Calculated properties

crystal  space group  case  theory  remark  result  measured
Zr2VN  Immm  -  LAK  -  DOS within ~0.2 eV of EF 0.927 states/eV per atom; average band velocity magnitude at EF 2.255 10⁵ m/s  -
Co4Ni2Al5In  I4/mmm  -  DFT (LDA)  doubtful: it includes the strain energy of another functional's geometry  ΔH_mix relative to Co2NiAl3 (P4/mmm) and Co2NiIn3 (P4/mmm) 38.91 meV per atom  -
ZrNbCSn  P-3m1  -  r2SCAN+D3(BJ)-ATM  -  mean atomic volume 17 A^3/atom  -
TiSi4C5  R3m  -  PET-OMat-S+D3(BJ) (machine-learned potential)  without LO-TO splitting  top zone-centre optical mode 897 cm^-1  -
moganite (silica)  -  +3% biaxial strain in the (100) plane, other dimensions held  BKS (force field)  doubtful  energy difference ΔE with respect to the unstrained lattice 10.87 meV per atom; average in-plane normal stress (+ tensile, − compressive) 4.463 GPa  -
gamma-magnesium orthogermanate  -  +3% uniaxial strain along [001]  rigid-ion Morse (force field)  without LO-TO splitting  top zone-centre optical mode 868 cm^-1  unstrained Mg2GeO4 (Fd-3m): highest zone-centre phonon 777 cm⁻¹ (powder, Raman)
CaRhZn5  P4/mmm  -  DFT (r2SCAN)  -  DOS within ~0.2 eV of EF 0.463 states/eV per atom  -
ordered Ti0.75Hf0.25Al2  P3m1  -  BEEF-vdW  -  E_f -0.4 eV per atom  -
Co3Ga2Ge2  Immm  -  DFT (PBEsol)  -  compression modulus 161 GPa  -
ordered Hf2Ge0.5Si0.5  I422  -  hybrid DFT (HSE06)  -  calculated bandgap 0.0 eV  -
Fe2P-type barium iodide  -  -  DFT (PBEsol)  -  lowest optical phonon frequency at Γ (imaginary shown as negative) 34.67 cm^-1; orientationally averaged electronic relative permittivity εr,∞ 4.686; static refractive index n(0) averaged over directions 2.165; birefringence n∥ − n⊥ relative to the optic axis -0.036  -
InAl4Sb3As2  I-4m2  -  PET-OMAD-S (machine-learned potential)  -  E_f -0.2 eV per atom  -
V2MoCu  Fm-3m  -  SG4  -  E_f 0.1 eV per atom  -
zirconium trisulfide  P2_1/m  +1% uniaxial strain along [100]  GFN1-xTB (tight binding)  doubtful: it relaxed to a cell whose proportions differ from the given one's by over 8%  mean atomic volume 19 A^3/atom  -
NbMo4Pt2Ru  P-4m2  -  SOGGA11  -  DOS within ~0.2 eV of EF 0.619 states/eV per atom  -
Zr3S5Te  P3m1  at 6 GPa  HSE06+D3(BJ)  -  calculated bandgap 0.0 eV  -